NbO in Pm-3m, (100) surface by DFT-r2SCAN → specific surface energy 1.7 J m⁻²
manganese niobium oxide Mn3Nb2O10 in P42/mnm by r2SCAN+U → net spin moment 0.7 Bohr magnetons per atom
ruthenium carbide Ru4C in P63/mmc by DFT-r2SCAN → theoretical energy gap 0.0 eV
lanthanum nickel oxide LaNiO2 in C2/m by r2SCAN+U → bulk elastic modulus 105 GPa
Fe3O2F5 in Cc by r2SCAN+U → bulk elastic modulus 101 GPa
gallium molybdenum oxide GaMo3O6 in Ia-3 by r2SCAN+U → maximum local magnetic moment 1.73 Bohr magnetons, saturation magnetization 0.00 T, ferromagnetic stabilization energy relative to the lowest competing magnetic order -111 meV per magnetic atom
cesium osmium oxide CsOsO4 in I41/a by DFT-r2SCAN → heat of formation -1.4 eV/atom
Ti3S4F in P1 by r2SCAN+rVV10 (remark: the magnetic order is undecided) → maximum local magnetic moment 0.51 Bohr magnetons, saturation magnetization 0.04 T, magnitude of the spin polarization at the Fermi level 11 %, ferromagnetic stabilization energy relative to the lowest competing magnetic order 3 meV per magnetic atom
zinc-blende vanadium mononitride by DFT-r2SCAN → bulk elastic modulus 195 GPa [expt.: VN (Fm-3m): bulk modulus = 267.7 GPa (film, from elastic constants measured by line-focus acoustic microscopy)]
Fe3Ge2Si in P6/mmm by DFT-r2SCAN → heat of formation 0.0 eV/atom
chromium titanium nitride CrTi2N4 in Fd-3m by DFT-r2SCAN → net spin moment 0.3 Bohr magnetons per atom
MnFe3Al intermetallic in P21/c by DFT-r2SCAN → volumetric mass density 6.58 g/cm³, energy above the convex hull of competing phases 66 meV per atom, cohesive energy of the solid 4.25 eV/atom, density of states at the Fermi level 0.56 per eV per atom